Experiment gives GdFeO3 (Pnma) a saturation moment per atom of 0.0098 μB (orthoferrite, in a saturating field, weak ferromagnetic moment of canted antiferromagnet). We ran B3LYP on GdFeO3 (Pnma) (remark: in its own antiferromagnetic order) and found that its total magnetic moment per atom is 0.0 μB per atom.

When orthorhombic perovskite TmFeO3 is calculated with PBE+U (remark: in its own antiferromagnetic order; 4f moments left out), the total magnetic moment per atom is 0.0 μB per atom.

When Fe2MnSi (Fm-3m) is measured, the saturation moment per atom is 0.583 μB (L2_1). We ran optB88-vdW on Fe2MnSi (Fm-3m) (remark: in its own antiferromagnetic order) and found that its total magnetic moment per atom is 0.0 μB per atom.

We ran DFT (PBE) on ZrAu2 (I4/mmm) and found that its total magnetic moment per atom is 0.0 μB per atom.

When iron pyrite (FeS2) is calculated with PBE0, the total magnetic moment per atom is 0.0 μB per atom.

When TiN is calculated with rev-vdW-DF2, the total magnetic moment per atom is 0.0 μB per atom.

When NaVSi2O6 pyroxene is calculated with rev-vdW-DF2, the total magnetic moment per atom is 0.2 μB per atom.

Experiment gives GaV4Se8 (rhombohedral distorted lacunar spinel, R3m) a saturation moment per atom of 0.06538 μB (1.8 K, SQUID magnetometry). When lacunar spinel GaV4Se8 (F-43m) is calculated with optB86b-vdW, the total magnetic moment per atom is 0.4 μB per atom.